First-principles data

Q: What does r2SCAN give for the (100) surface of BaAl2S4 in P4/nbm, No. 125 (7.7 Å thin film)?
A: The surface energy σ is 0.27 J/m2.

Q: What does HSE06 give for a neutral yttrium antisite on the scandium site in YScO2 in R-3m, No. 166 (28-atom simulation cell)?
A: The computed gap between the highest occupied and lowest unoccupied levels is 0.000 eV.

Q: What does HSE06 give for a film with its surfaces parallel to the (10-10) planes of MgIr2Sn2 (~12 Å thick, indexed on the ordered crystal's axes, outermost Ir replaced by Ru)?
A: The computed bandgap energy is 0.00 eV.

Task: estimate the LDA result for W5S7Se3 in Cm, No. 8.
Answer: computed minimum direct band gap 1.782 eV
Measurements on WS1.4Se0.6 (alloy, P63/mmc) find an optical gap of 1.81 eV (1 layer, micro-photoluminescence peak).

Q: What does HSEsol give for a neutral missing silicon atom in TiFeSi in Pnma, No. 62 (24-atom simulation cell)?
A: The electronic DOS in a window of about ±0.4 eV centered on the Fermi energy is 0.300 states/eV per atom.

Q: What does PBEsol+DMFT give for the (0001) surface of Mn2Ga2Si in P-3m1, No. 164 (5.0 Å thin film)?
A: The computed bandgap energy is 0.00 eV.

Task: estimate the RS-DDH result for Li2AgBiCl6 in R3, No. 146.
Answer: computed largest gap near EF 5.059 eV and computed gap between the highest occupied and lowest unoccupied levels 5.059 eV

Task: estimate the PET-OMat-S (machine-learned potential) result for W2AlInO8 in Cm, No. 8 (remark: doubtful).
Answer: bulk modulus 197 GPa